First-principles data

crystal & symmetry & system & theory & remark & atomic volume [Å^3/atom] & observed \\
\hline
hexagonal CaPdP & #194 & -2% (10-10) biaxial strain & PET-OMat-S (machine-learned potential) & - & 20.0 & - \\
wurtzite-derived Mg2SbN3 & Cmc21 & - & r²SCAN & - & 13.5 & - \\
monoclinic Sr₂Ca₂MgCdP₄ & #8 & - & GGA-PBEsol & - & 24.2 & - \\
Au4In3Sn3Sb2 & R3m & -0.5% biaxial strain in the (0001) plane & PET-OMAD-S (machine-learned potential) & - & 24.5 & - \\
Ba4SnBr10 & I4/m & - & GGA-PBEsol & - & 35.6 & - \\
cubic In₂Ge₂S₇ & #227 & under 8 GPa pressure & SOGGA & - & 18.4 & - \\
trigonal CaMnF₆ & #149 & - & PET-OMat-S+D3(BJ) (machine-learned potential) & - & 13.9 & - \\
hexagonal LuIrAl & #189 & - & GGA-PBEsol & - & 18.0 & - \\
Cu2ZnSnS4 & I-42m & +1.5% uniaxial strain along [110] & LDA & - & 19.3 & unstrained Cu2ZnSnS4 (I-4): volume 20.02 Å³/atom (293 K, diffraction) \\
NiAs-type IrSn & - & under 3 GPa pressure & GGA-PBEsol & - & 18.8 & IrSn (P63/mmc) at ambient pressure: volume 19.05 Å³/atom (diffraction) \\
tetragonal Zr₃Ni₄Sb₂As₂ & #121 & - & r²SCAN & - & 18.8 & - \\
monoclinic AsCl₅ & #12 & under 1 GPa pressure & rev-vdW-DF2 & - & 24.8 & - \\
Gd2CN2O2 & P-3m1 & - & HSE & - & 14.6 & - \\
rhombohedral FeIn₂SnO₆ & #148 & ferromagnetic (10-10) planes stacked antiferromagnetically & GGA-PBEsol & - & 12.4 & - \\
triclinic HfSnSe₄ & #2 & 58% unlike-species pairs, P-1 ordering & r2SCAN+D3(BJ) & - & 26.4 & - \\
TiIrCoRu & F-43m & - & LDA & doubtful & 13.2 & - \\
MgMnO2 & P21/m & - & r²SCAN & - & 10.0 & - \\
hexagonal Ni₈AgAu₃ & #187 & - & r²SCAN & - & 13.2 & - \\
Hf2ZnAl & Pmmm & - & LDA & - & 17.3 & - \\
Sr2Bi2O7 & C2/m & - & GGA-PBEsol & - & 19.4 & - \\
orthorhombic TiTaCo₂Al₄ & #25 & +1.5% (010) biaxial strain & PET-OMat-S (machine-learned potential) & - & 14.6 & - \\
tetragonal Mg₂Zr₂Mn & #139 & ε_[110] = -2%, uniaxial & CHGNet 0.3.0 (machine-learned potential) & - & 20.5 & - \\
cubic perovskite BaZrO₃ & - & - & rigid-ion Morse (force field) & - & 14.8 & volume 14.73 Å³/atom (diffraction) \\
monoclinic C₅RuSe₅ & #15 & under 4 GPa pressure & rVV10 & - & 20.4 & - \\
Bi-IV & Cmce & -2.25% biaxial strain in the (010) plane & GGA-PBEsol & - & 30.2 & unstrained Bi (R-3m): volume 35.38 Å³/atom (diffraction) \\
monoclinic Hg₃Zn₂Te₅ & #8 & - & r²SCAN & - & 32.5 & - \\
cubic Kr & #229 & under 3 GPa pressure & r2SCAN+rVV10 & - & 33.5 & - \\
V4W3 & I4/mmm & - & PET-OMAD-S (machine-learned potential) & - & 14.1 & - \\
TaVP2O10 & P4mm & at 6 GPa & PET-OMat-S (machine-learned potential) & - & 11.4 & - \\
monoclinic C₆Cl₂N₂S₄ & #14 & under 4 GPa pressure & r2SCAN+D4 & - & 14.2 & C6Cl2N2S4 (P21/c) at ambient pressure: volume 16.90 Å³/atom (293 K, diffraction) \\
rhombohedral Hf₂BiAs & #166 & - & AM05 & - & 22.3 & - \\
orthorhombic ZrMo₃S₈ & #44 & +1% (010) biaxial strain & GFN1-xTB (tight binding) & doubtful: it relaxed to a cell whose proportions differ from the given one's by over 8% & 19.0 & - \\